{"formula": "Ca4(CN2)N2", "sg": "Pnma", "experimental value": "highest zone-centre phonon 1986 cm⁻¹ (powder, IR absorption)", "xc": "r²SCAN", "remark": "without LO-TO splitting", "highest zone-center phonon [cm⁻¹]": 2050}
{"formula": "Sr6TeSe2S3", "sg": "C2/m", "xc": "r²SCAN+rVV10", "remark": "without LO-TO splitting", "highest zone-center phonon [cm⁻¹]": 225}
{"formula": "Ba3UZr2O9", "sg": "P-3m1", "xc": "r²SCAN+U", "remark": "has imaginary modes; without LO-TO splitting", "highest zone-center phonon [cm⁻¹]": 765}
{"formula": "TbScO3", "sg": "Pnma", "xc": "r²SCAN", "remark": "without LO-TO splitting", "highest zone-center phonon [cm⁻¹]": 669}
{"formula": "4H-ZnS", "sg": "P63mc", "experimental value": "ZnS (F-43m): highest zone-centre phonon 277.5 cm⁻¹ (16 K, Raman scattering)", "xc": "r²SCAN", "remark": "without LO-TO splitting", "highest zone-center phonon [cm⁻¹]": 340}
{"formula": "ZnC4N6", "sg": "Pnma", "xc": "r²SCAN+rVV10", "remark": "has imaginary modes; without LO-TO splitting", "highest zone-center phonon [cm⁻¹]": 2356}
{"formula": "GeIrSe", "sg": "P21", "xc": "r²SCAN", "remark": "without LO-TO splitting", "highest zone-center phonon [cm⁻¹]": 309}
{"formula": "Dy2OS2", "sg": "Pnma", "xc": "r²SCAN", "remark": "without LO-TO splitting", "highest zone-center phonon [cm⁻¹]": 537}
{"formula": "YAgSnTe3", "sg": "P2_1/m", "xc": "r²SCAN+rVV10", "remark": "has imaginary modes; without LO-TO splitting", "highest zone-center phonon [cm⁻¹]": 171}
{"formula": "BaNi2Ge", "sg": "Pmmn", "xc": "r²SCAN", "remark": "without LO-TO splitting", "highest zone-center phonon [cm⁻¹]": 289}
{"formula": "Ca5Sn2P6", "sg": "Pbam", "xc": "r²SCAN", "remark": "without LO-TO splitting", "highest zone-center phonon [cm⁻¹]": 354}
{"formula": "La2AlVO6", "sg": "P21/c", "xc": "r²SCAN+U", "remark": "without LO-TO splitting", "highest zone-center phonon [cm⁻¹]": 750}
{"formula": "FeCoAs", "sg": "P-62m", "xc": "r²SCAN", "remark": "without LO-TO splitting", "highest zone-center phonon [cm⁻¹]": 306}
{"formula": "Cr23C6", "sg": "Fm-3m", "xc": "r²SCAN", "remark": "without LO-TO splitting", "highest zone-center phonon [cm⁻¹]": 595}
{"formula": "K2NHS2O6", "sg": "C2/c", "xc": "r²SCAN", "remark": "has imaginary modes; without LO-TO splitting", "highest zone-center phonon [cm⁻¹]": 3549}
{"formula": "Sr4(CN2)N2", "sg": "Pnma", "xc": "r²SCAN", "remark": "without LO-TO splitting", "highest zone-center phonon [cm⁻¹]": 2031}
{"formula": "BaLa2Cr2O7", "sg": "I4/mmm", "xc": "r²SCAN+U", "remark": "without LO-TO splitting", "highest zone-center phonon [cm⁻¹]": 630}
{"formula": "ZrSnTe", "sg": "P4/nmm", "xc": "r²SCAN", "remark": "without LO-TO splitting", "highest zone-center phonon [cm⁻¹]": 212}
{"formula": "SnI2", "sg": "C2/m", "xc": "r²SCAN+rVV10", "remark": "without LO-TO splitting", "highest zone-center phonon [cm⁻¹]": 135}
{"formula": "NaNbS2", "sg": "P63/mmc", "xc": "r²SCAN", "remark": "without LO-TO splitting", "highest zone-center phonon [cm⁻¹]": 414}
{"formula": "Cu3VO6", "sg": "Cmc2_1", "xc": "r²SCAN", "remark": "without LO-TO splitting", "highest zone-center phonon [cm⁻¹]": 940}
{"formula": "Sr3SnSe4", "sg": "P4/mmm", "xc": "r²SCAN+rVV10", "remark": "has imaginary modes; without LO-TO splitting", "highest zone-center phonon [cm⁻¹]": 172}
{"formula": "NaCaFeAmO6", "sg": "F-43m", "xc": "r²SCAN+U", "remark": "has imaginary modes; without LO-TO splitting", "highest zone-center phonon [cm⁻¹]": 699}
{"formula": "Ca2MgS3", "sg": "P-3m1", "xc": "r²SCAN", "remark": "without LO-TO splitting", "highest zone-center phonon [cm⁻¹]": 348}